{"compound": "Cs2SrV4O12", "space_group": "P4/mmm", "system": "neutral V vacancy, 38-atom cell", "method": "DFT-PBE", "mean outward shift of the defect site's first shell of neighbours [Å]": -0.099, "largest shift of a host atom [Å]": 0.767}
{"compound": "tetragonal CaCu2SnSe4", "space_group": "I-4", "system": "Co-on-Cu substitution (site 1 of 2), 1/8 substitution", "method": "PW91", "net spin moment of the cell [μB]": 2.078, "largest spin moment on one atom [μB]": 1.827}
{"compound": "fcc Pd", "system": "(111)-oriented surface, 8.9 Å thin film", "method": "DFT-PBE", "work function [eV]": 5.18, "lab value": "work function = 5.55 eV ((111) face)"}
{"compound": "PtCoOSe", "space_group": "R3m", "system": "(11-20) surface, 6.3 Å film", "method": "SevenNet-l3i5 (machine-learned potential)", "surface energy [J/m²]": 0.30}
{"compound": "half-Heusler IrMnSb", "space_group": "F-43m", "system": "neutral Sb interstitial, 24-atom cell", "method": "BLYP", "density of states within about 0.4 eV of the Fermi level [states/eV per atom]": 0.479, "spin polarisation near the Fermi level [%]": 25.49, "net spin moment of the cell [μB]": 27.8, "largest spin moment on one atom [μB]": 3.713}
{"compound": "rhombohedral MoSiC2", "space_group": "R3m", "system": "(11-20)-oriented surface, 7.8 Å thin film", "method": "DFT-PBE", "surface energy [J/m²]": 1.83}
{"compound": "In2TeP", "space_group": "R-3m", "system": "Cl substituting for P, 1 in 7", "method": "DFT-r2SCAN", "lattice constant a [Å]": 4.151, "lattice constant c [Å]": 20.53, "mean distance from the doped site to its 6 nearest neighbours [Å]": 3.059, "change in volume per atom [%]": 2.428}
{"compound": "cubic Al4P3N", "space_group": "P-43m", "method": "PET-OMat-S (machine-learned potential)", "bulk modulus [GPa]": 99}
{"compound": "2H-SiC", "space_group": "P63mc", "system": "(10-10)-oriented surface, 8.0 Å thick hydrogen-passivated film", "method": "DFT (LDA)", "remark": "doubtful: it includes the strain energy of another functional's geometry", "surface energy relative to the bulk and H2 molecules [J/m²]": -0.100}
{"compound": "cubic CaF2", "space_group": "Fm-3m", "system": "O-on-F substitution, 1/16 substitution", "method": "optB88-vdW", "calculated widest gap near the Fermi level [eV]": 5.733, "calculated gap between filled and empty levels [eV]": 0.000, "lab value": "undoped CaF2 (Fm-3m): band gap = 12.1 eV"}
{"compound": "rhombohedral HgZnSeTe", "space_group": "R3m", "method": "DFT-HSE06", "calculated band gap [eV]": 0.64}
{"compound": "monoclinic Hg4Zn4SeS3Te4", "space_group": "Pm", "method": "DFT-PBE", "mean distance from S to its 4 nearest neighbours [Å]": 2.512, "mean distance from Se to its 4 nearest neighbours [Å]": 2.626}
{"compound": "tetragonal LaYN2", "space_group": "P4/mmm", "method": "DFT-PBE", "density [g/cm³]": 6.320, "mean distance to the nearest neighbour [Å]": 2.561, "mean distance from La to its 6 nearest neighbours [Å]": 2.561, "mean distance from Y to its 6 nearest neighbours [Å]": 2.561}
{"compound": "β-Ge3N4", "space_group": "P63/m", "system": "(0001) surface, 4.7 Å film", "method": "DFT (LDA)", "ionization potential [eV]": 6.44}
{"compound": "TaNb5N10", "space_group": "Cm", "method": "DFT-PBE", "remark": "doubtful: it includes the strain energy of another functional's geometry", "formation energy [eV per atom]": -0.90}
{"compound": "rock salt NaCl", "space_group": "Fm-3m", "system": "neutral Na vacancy, 32-atom simulation cell, Na-rich chemical potentials", "method": "DFT-PBE", "formation energy [eV]": 5.01}
{"compound": "monoclinic Al2PAs", "space_group": "Cm", "system": "(010)-oriented surface, 17.9 Å thin film", "method": "DFT-PBE", "surface energy [J/m²]": 0.80}
{"compound": "rutile-type WO2", "system": "(100)-oriented surface, 10.0 Å thin film", "method": "PET-OMAD-S (machine-learned potential)", "surface energy [J/m²]": 1.65}
{"compound": "hexagonal SnSiC2", "space_group": "P63mc", "method": "DFT-PBE", "formation energy [eV per atom]": 0.40}
{"compound": "LiGaSe2", "space_group": "I-42d", "system": "(110) surface, 8.3 Å film", "method": "HSE06@PBE", "calculated smallest direct gap [eV]": 3.358, "lab value": "bulk LiGaSe2 (I-42d): band gap = 3.3 eV (powder, diffuse reflectance)"}
{"compound": "monoclinic IrPt3Si4", "space_group": "Pm", "system": "Ni-on-Ir substitution, 1/4 substitution", "method": "DFT-r2SCAN", "density of states within about 0.4 eV of the Fermi level [states/eV per atom]": 0.218}
{"compound": "rhombohedral GaAlO3", "space_group": "R3c", "system": "(11-20)-oriented surface, 7.3 Å thin film", "method": "DFT-PBE", "remark": "doubtful: it includes the strain energy of another functional's geometry", "surface energy [J/m²]": 1.74}
{"compound": "RbBH4", "system": "(001) film, about 10 Å thick (on the ordered crystal's own axes), with Cl for the outermost H", "method": "revPBE", "calculated smallest direct gap [eV]": 1.178}
{"compound": "orthorhombic Cu2WS2Se2", "space_group": "Fmm2", "system": "nanosheet, thickness 1 layer", "method": "PBE+D3(BJ)", "remark": "doubtful", "ionization potential [eV]": 5.53}
{"compound": "hexagonal Li3Sb", "space_group": "P63/mmc", "system": "Pb-on-Li substitution (9-fold site), 1/18 substitution", "method": "PBEsol+D3(BJ)", "substitution energy [eV]": 1.80}
{"compound": "tetragonal Ba6SiGeO10", "space_group": "I-42m", "method": "DFT-PBEsol", "formation energy [eV per atom]": -2.76}
{"compound": "L12 MnZn3", "space_group": "Pm-3m", "method": "DFT-PBE", "remark": "not the ground state", "volume [Å³ per atom]": 13.8, "lab value": "volume = 14.38 Å³/atom (diffraction)"}
{"compound": "w-BN", "space_group": "P63mc", "method": "DFT-PBE", "lattice constant a [Å]": 2.555, "lattice constant c [Å]": 4.225, "density [g/cm³]": 3.450, "mean distance to the nearest neighbour [Å]": 1.567, "shortest distance between two atoms [Å]": 1.567, "lab value": "a = 2.55, c = 4.213 Å (w-BN, 298 K, X-ray structural analysis), density = 3.48 g/cm³ (wurtzite, 300 K)"}
{"compound": "tetragonal Pb2SSe", "space_group": "P4/mmm", "system": "(110)-oriented surface, 6.1 Å thin film", "method": "revPBE", "ionization potential [eV]": 4.38}
{"compound": "RuIr", "space_group": "R-3m", "system": "(11-20) surface, 6.8 Å film", "method": "revPBE", "remark": "doubtful: it includes the strain energy of another functional's geometry", "surface energy [J/m²]": 2.74}
{"compound": "MnAl6", "space_group": "Cmcm", "system": "Co substituting for Mn, 1 in 4", "method": "DFT-PBEsol", "substitution energy [eV]": -0.36}
{"compound": "monoclinic TiVS4", "space_group": "P2/m", "system": "nanosheet, 2-layer", "method": "DFT (LDA)", "density of states within about 0.2 eV of the Fermi level [states/eV per atom]": 0.589}